First-principles data

At the PET-MAD-S 1.6 (machine-learned potential) level, NaCl-type strontium selenide (-1.2% biaxial strain parallel to (001)) shows a volume of 30 Å³/atom. In experiments on unstrained SrSe (Fm-3m), the volume is 30.23 Å³/atom (diffraction).
According to hybrid DFT (HSE06), MgMn5SSe5 (Cm) (remark: not the ground state) has a magnetic moment of 2.1 μB/atom.
According to DFT (LDA), CaLaS2 (P4/mmm) has a calculated band gap of 0.0 eV.
According to DFT (LDA), Ti3AlB (titanium aluminum boride) (Pm-3m) (remark: without LO-TO splitting) has a highest zone-center phonon of 733 cm-1.
At the DFT-PBEsol level, Ge3HfO8 (Cmmm) shows a volume of 10 Å³/atom.
According to LAK, AuInTe2 (gold indium telluride) (R3m) (remark: doubtful: it includes the strain energy of another functional's geometry) has a formation energy of -0.3 eV/atom.
At the AM05 level, SrNiAuGa intermetallic (R3m) shows a formation energy of -0.4 eV/atom.
According to PET-OMat-S+D3(BJ) (machine-learned potential), indium(III) sulfide (C2/m) (+2% biaxial strain parallel to (001)) has a volume of 23 Å³/atom. Experiment gives unstrained In2S3 (R-3c) a volume of 21.83 Å³/atom (diffraction).
According to DFT-PBEsol, CdZnSeTe (R3m) (lattice parameters set to HgZnSeTe values) has a lowest optical phonon at the zone centre (negative if imaginary) of 35.41 cm⁻¹.
At the PET-MAD-S 1.6 (machine-learned potential) level, dicalcium cuprate (Immm) (uniaxial strain ε = +1.5% along [001]) shows an energy relative to the unstrained cell of 1.756 meV/atom and a uniaxial stress, positive in tension of 2.989 GPa.
According to hybrid DFT (HSE06), Ba3CaH4N4 (I4mm) has a calculated band gap of 2.5 eV.
According to r²SCAN+SOC, HfAu4 intermetallic (I4/m) has a volume of 18 Å³/atom.
According to DFT (r2SCAN), Ag2SiS3 (Cc) (remark: without LO-TO splitting) has a highest zone-center phonon of 576 cm-1.
According to PET-OMat-S (machine-learned potential), Au2SnGeTe4 (Fmm2) has a volume of 33 Å³/atom.
At the DFT-PBEsol level, CaHgI2 (calcium mercury iodide) (R-3m) (+4.5% biaxial strain parallel to (11-20)) shows a volume of 43 Å³/atom.
At the DFT-PBEsol level, YTeF (P-6m2) shows a volume of 20 Å³/atom.
At the DFT-PBEsol level, aluminum tetraoxycarbide (Cmc21) (uniaxially strained by +2% along [010], zero transverse strain) (remark: without LO-TO splitting) shows a highest zone-center phonon of 874 cm-1.
At the MACE-MPA-0 (machine-learned potential) level, TaAl2W6Ti3 intermetallic (Imm2) shows a volume of 16 Å³/atom.
At the DFT (r2SCAN) level, BaAsPN4 (Cc) shows a formation energy of -0.5 eV/atom.
According to hybrid DFT (HSE06), Cu2Ag3 (C2/m) (remark: doubtful: it relaxed to a cell whose proportions differ from the given one's by over 8%) has a volume of 16 Å³/atom.
At the DFT (LDA) level, A15 V3Ir (Pm-3n) (+2.4% biaxial strain parallel to (111)) shows a density of states within about 0.2 eV of the Fermi level of 0.721 states/eV per atom.
At the PET-OMAD-S (machine-learned potential) level, Cd2MgHg2ZnS6 (Cm) (-3% (001) biaxial strain, out-of-plane dimension fixed) shows an energy relative to the unstrained cell of 18.74 meV/atom and a mean in-plane stress, positive in tension of -4.528 GPa.
According to DFT-PBEsol, Ti4CN (I-4m2) has a formation energy of -1.1 eV/atom.
According to DFT-PBEsol, InAlNSb (P2221) has a volume of 21 Å³/atom.